First-principles data

YBiV2O8 (I-4m2) by r2SCAN+D3(BJ)-ATM → E_f -2.72 eV atom⁻¹
In3Ni2 (Immm) by RPA@r2SCAN → E_f 0.03 eV atom⁻¹ [experiment: In3Ni2 (P-3m1): formation enthalpy = -104 kJ/mol (at 298 K)]
Ti2Ir (I4/mmm) by r2SCAN → E_f -0.79 eV atom⁻¹
cesium hexafluorobromate(V) (R-3m) by RPA@r2SCAN → E_f -1.41 eV atom⁻¹
Sr2LuWO6 (C2/m) by AM05 → E_f -2.97 eV atom⁻¹
AgIn2AsS2 (I-4m2) by SevenNet-0 (machine-learned potential) → E_f -0.34 eV atom⁻¹
A15 V3Pd by r2SCAN → E_f -0.15 eV atom⁻¹
Cd2In2O5 (R3m) by r2SCAN → E_f -1.49 eV atom⁻¹
cubic manganese hexafluorozirconate by PBEsol → E_f -3.20 eV atom⁻¹
Pb2SSe (R-3m) by r2SCAN → E_f -0.68 eV atom⁻¹
Ca3Se2Te (P-3m1) by HSE06 → E_f -2.07 eV atom⁻¹
Mg6SnS8 (Fm-3m) by r2SCAN → E_f -1.46 eV atom⁻¹
ScTeBr (C2/m) by r2SCAN+D3(BJ) → E_f -1.64 eV atom⁻¹
Sr2BN2H (R-3m) by HSE06 → E_f -0.97 eV atom⁻¹
ScMnFeCo3 (R3m) by LDA (remark: doubtful: it includes the strain energy of another functional's geometry) → E_f -0.04 eV atom⁻¹
NbSi3CGe3 (Pmm2) by r2SCAN → E_f 0.23 eV atom⁻¹
SrMg2InAl (I4mm) by MS-B86bl (remark: doubtful: it includes the strain energy of another functional's geometry) → E_f -0.22 eV atom⁻¹
Pb4SnS3Se2 (I4mm) by r2SCAN → E_f -0.63 eV atom⁻¹
Ba2Cu2MnO2Se2 (I4/mmm) by SCAN+rVV10 (remark: doubtful: it includes the strain energy of another functional's geometry) → E_f -1.68 eV atom⁻¹
Sr2CuSi (Amm2) by MACE-MPA-0 (machine-learned potential) → E_f -0.27 eV atom⁻¹
Cd2ZnSSe2 (P3m1) by HSE06 → E_f -0.78 eV atom⁻¹
Ga2Al2BN5 (R3m) by PBEsol → E_f -0.86 eV atom⁻¹
In3GaAs3Sb (Pmm2) by BEEF-vdW → E_f -0.19 eV atom⁻¹
Cu3Si (Pmm2) by PBEsol → E_f -0.06 eV atom⁻¹ [experiment: Cu3Si (phase not stated): formation enthalpy = -13.6 kJ/mol]